Computed values

When FeWO4 (P2/c) is measured, the volume is 11.31 Å³/atom (diffraction). We ran BEEF-vdW on ferberite (iron(II) tungstate) and found that its volume is 11.4 Å³/atom.
As measured, Ba2MgWO6 (Fm-3m) has a volume of 13.35 Å³/atom (diffraction). We ran vdW-DF-cx on double perovskite barium magnesium tungstate and found that its volume is 13.2 Å³/atom.
Experimentally, Sn2S3 (Pnma) has a volume of 23.28 Å³/atom (diffraction). When ottemannite tin sesquisulfide is calculated with r²SCAN+D3, the volume is 23.8 Å³/atom.
Experimentally, Sn (Fd-3m) has a volume of 34.19 Å³/atom (diffraction). When alpha-tin (Fd3̄m, No. 227) is calculated with B3LYP, the volume is 37.1 Å³/atom.